Calculated properties

TaSi3C2Ge2 (P3m1) | DFT-PBE | average DOS within approximately ±0.2 eV of the Fermi level: 0.367 states/eV per atom
Ru2HfSrGe2 (No. 31), uniaxially strained by +1% along [010] | DFT-PBE | calculated band-gap energy: 0.00 eV
In3BP4 (P-43m), at 2 GPa | GFN1-xTB (tight binding) | V/N: 21.8 Å³/atom
ordered Ga0.25Al0.75N (No. 156), uniaxially strained by +0.8% along [0001] | DFT (LDA) (remark: without LO-TO splitting) | highest optical phonon frequency at Γ: 819 1/cm
AuTi (No. 221), at the lattice parameters of TiPd | DFT-PBEsol | net magnetic moment μ: 0.15 μ_B/atom
BiSbSTe2, sheet | PBE+SOC (remark: doubtful) | electron affinity (EA): 5.27 eV
A15 PtMo3 (No. 223) | DFT-PBE (remark: doubtful: the average over energy may be far from the value at the Fermi level itself, and can even change the other way) | average DOS within approximately ±0.2 eV of the Fermi level: 1.065 states/eV per atom
hexagonal PbPt, +1% biaxial (10-10) strain at constant perpendicular cell length | DFT-PBE | calculated band-gap energy: 0.00 eV
Cu2GeO2 (No. 15) | SCAN | CBM effective mass: 0.53 m_0
Ni2CuSn (P3m1) | PET-OMat-S (machine-learned potential) | V/N: 13.4 Å³/atom [observed: Ni2CuSn (Fm-3m): volume 13.05 Å³/atom (diffraction)]
VRu (Pm-3m), on the lattice of VFe | DFT (LDA) | average DOS within approximately ±0.2 eV of the Fermi level: 1.235 states/eV per atom | ⟨vF⟩: 3.930 10⁵ m/s
rutile niobium(IV) oxide (No. 136), pressure: 2 GPa | DFT (r2SCAN) | calculated band-gap energy: 0.00 eV [observed: NbO2 (I41/a) at ambient pressure: band gap 0.88 eV]
lithium niobate-type ferrous titanate | DFT-PBE | highest spin magnetic moment among all atomic sites: 3.393 μB [observed: FeTiO3 (ilmenite, R-3): ordered moment 4 μB (for Fe)]
NiCoGe2 (No. 26), biaxially strained by +2% in the (100) plane | DFT-PBE | average DOS within approximately ±0.2 eV of the Fermi level: 0.426 states/eV per atom | strain energy: 3.622 meV atom⁻¹ | mean in-plane normal stress in the tension-positive convention: 1.957 GPa
Ge3C (No. 156), biaxially strained by -0.8% in the (0001) plane | DFT (LDA) | average DOS within approximately ±0.2 eV of the Fermi level: 0.211 states/eV per atom
Al3GaZn2O8 (No. 8), biaxially strained by -3% in the (010) plane | PBE+D4 (remark: doubtful) | hole effective mass mh* harmonically averaged over directions: 1.545 m_0